With PET-OMat-S (machine-learned potential), we obtain for GdPtHgMg [F-43m] a G_Hill of 4.36 GPa, a polycrystalline Young's modulus (Hill) of 12.83 GPa, an elastic stiffness constant C11 of 96.20 GPa, an elastic stiffness constant C12 of 65.55 GPa, an elastic stiffness constant C44 of 1.18 GPa and a ν (Hill average) of 0.472.

With PBEsol, we obtain for CsLiNb2Se6 [R32] a volume of 24.3 Å^3/atom.

With MACE-MPA-0 (machine-learned potential), we obtain for hexagonal zirconium monophosphide a volume of 18.6 Å^3/atom. Measurements on ZrP (Fm-3m) find a volume of 18.30 Å³/atom (diffraction).

Calculations on ordered Ga0.5Al0.5As [Cm] (+1.5% uniaxial strain along [100]) with PBEsol yield a longest Ga bond length in the first coordination shell of 2.487 Å and an average Poisson strain of -0.306 %.

With PET-OMat-S (machine-learned potential), we obtain for In2GaNAs2 [P3m1] (remark: without LO-TO splitting) a top zone-centre optical mode of 529 1/cm.

With PET-OMAD-S (machine-learned potential), we obtain for Pb4SSeTe2 [C2/m] a compression modulus of 47 GPa.

Calculations on Sc2YN3 [C2/m] with PBEsol yield a volume of 12.3 Å^3/atom.

With PBE, we obtain for a nanosheet of CoCrS2Br2 (-0.5% biaxial strain in its plane) a mean NN distance of 2.356 Å, a z_max − z_min of the atomic positions of 5.588 Å, a d_min(S–first shell) of 2.256 Å and a longest S bond length in the first coordination shell of 2.366 Å.